Crystal, Symmetry, Case, Theory, Remark, Result, observed
MgZn3Se4, Pm, -, HSEsol, doubtful: it includes the strain energy of another functional's geometry, energy relative to the Cm order with 42% unlike pairs -1.144 meV/atom, -
RbCl2, I4/mmm, +1.5% equibiaxial strain in (110), r2SCAN, -, calculated band gap 2.83 eV, -
TiNbAlC, P-3m1, "0% unlike-species pairs, P-3m1 ordering", PBEsol, -, volume 14.0 Å³ per atom, -
PbZrO3, R-3c, on the lattice of CaZrO3, HSE06, -, calculated smallest direct gap 3.804 eV, -
SrMnSb, P4/nmm, under 4.5 GPa pressure, PBEsol+SOC, -, "density of states within about 0.2 eV of the Fermi level 0.949 states/eV per atom; largest spin moment on one atom 3.386 μB; largest orbital moment on one atom, in size 0.044 μB", -
La2Cu2ZnCd, P-3m1, -, r²SCAN+rVV10, -, energy of formation -0.23 eV per atom, -
Ba6InBiSb, P-6, -, PBEsol, -, volume 42.0 Å³ per atom, -
Sr2MgSe3, Immm, -, HSE06, -, density 4.414 g/cm³; mean distance to the nearest neighbour 2.912 Å; lattice constant a 4.211 Å; lattice constant b 6.132 Å; lattice constant c 12.71 Å; mean distance from the Sr site to its 6 nearest neighbours 3.077 Å, -
TiSn3O8, Immm, +2% equibiaxial strain in (001), HSE06, doubtful: two programs disagree under PBEsol, energy relative to the unstrained cell 15.17 meV/atom, -
IrCo2Ni2Al5, R3m, -, PET-OMat-S (machine-learned potential), -, lowest optical phonon at the zone centre (negative if imaginary) 93.37 cm⁻¹, -
Hf3SnS5Se3, P3m1, -, TM, -, calculated band gap 0.65 eV, -
Ti4Ru2CoCu, Amm2, -, r2SCAN, -, lattice constant a 3.052 Å; lattice constant b 5.953 Å; lattice constant c 12.37 Å; density 7.627 g/cm³; mean distance to the nearest neighbour 2.607 Å, -
PdCo2Sn2, Pmma, -, r2SCAN, -, density of states within about 0.2 eV of the Fermi level 0.593 states/eV per atom; spin polarisation near the Fermi level -27.14 %; largest spin moment on one atom 1.089 μB, -
Hf2CoAl3, P6_3/mmc, -, HSE06, doubtful, volume 16.6 Å³ per atom, -
Sr2BaBN3, P4/mmm, -, HSE06, -, calculated smallest direct gap 0.945 eV, -
Y3AlO6, R3, -, MACE-MPA-0 (machine-learned potential), -, lowest optical phonon at the zone centre (negative if imaginary) 149.9 cm⁻¹, -
Cs2InBiI6, R3, -, PBEsol, without LO-TO splitting, top optical phonon 111 cm⁻¹, -
C20H20S2, P-1, under 2 GPa pressure, HSE06+D3, -, volume 8.5 Å³ per atom, "C20H20S2 (P-1) at ambient pressure: volume 10.03 Å³/atom (300 K, diffraction)"
K9NTe3, Pm-3m, -, PET-MAD-S 1.6 (machine-learned potential), -, shear modulus (Hill average) 7.85 GPa; Young's modulus (Hill average) 20.33 GPa; elastic constant C11 27.97 GPa; elastic constant C12 10.77 GPa; elastic constant C44 7.39 GPa; Poisson's ratio (Hill average) 0.295, -
β-lithium nitride, -, -, BLYP, -, volume 9.1 Å³ per atom, Li3N (P6/mmm): volume 11.36 Å³/atom (diffraction)
Pt7Ni4, P-1, "(010) plane strained biaxially by +2%, remaining dimensions unchanged", MEAM (force field), -, "energy relative to the unstrained cell 16.89 meV/atom; mean in-plane stress, positive in tension 9.352 GPa", -
Sn4B2TeSe, P-6m2, -, LDA, -, density of states within about 0.2 eV of the Fermi level 0.311 states/eV per atom, -
La4PdPtAl2, Pmm2, -, PBEsol, -, volume 26.0 Å³ per atom, -
C6H14O5, C2, under 3 GPa pressure, r²SCAN+D3(BJ), -, lattice constant a 10.35 Å; lattice constant b 7.076 Å; lattice constant c 4.789 Å; density 1.646 g/cm³; mean distance to the nearest neighbour 1.049 Å, -